DFT results

rhombohedral Mo3Ti4Hf in R-3m by r²SCAN => volume 17 Å³ per atom
monoclinic NbNdO4 in C2/c by r²SCAN => volume 13 Å³ per atom [observed: volume = 13.22 Å³/atom (diffraction)]
tetragonal Pt2NdB2C in I4/mmm by r²SCAN => volume 13 Å³ per atom
orthorhombic SnSrSeS2 in Pnma by HSE06+D3 => volume 23 Å³ per atom
orthorhombic Ba2OS in Pmmn by r2SCAN+rVV10 => volume 28 Å³ per atom
tetragonal Be4MgSe5 in I-4 by r2SCAN+rVV10 => volume 19 Å³ per atom
cubic Cs2Si2Te2S3 in P213 by r2SCAN+rVV10 => volume 37 Å³ per atom
LiNi4O5 in C2/m by r²SCAN => volume 9 Å³ per atom
SnN2 in Pa-3 by r²SCAN => volume 11 Å³ per atom
NaInSb4 in F222 by r2SCAN+rVV10 => volume 34 Å³ per atom
MgZnTe2 in R3m by r2SCAN+rVV10 => volume 31 Å³ per atom
orthorhombic Be2CuBS4 in Pmn21 by GGA-PBEsol => volume 14 Å³ per atom